With GGA-PBEsol, we obtain for GaAl2Sb3 (Imm2) (uniaxial strain ε = +0.75% along [010]) (remark: without LO-TO splitting) a highest-frequency Γ mode without LO–TO splitting of 311 cm-1.
Calculations on wurtzite gallium(III) arsenide (P63mc) (-1.2% (0001) biaxial strain) with GFN1-xTB (tight binding) (remark: without LO-TO splitting) yield a highest-frequency Γ mode without LO–TO splitting of 226 cm-1. Experiment gives GaAs (P63mc) a highest zone-centre phonon of 267 cm⁻¹ (nanostructure, Raman scattering at room temperature).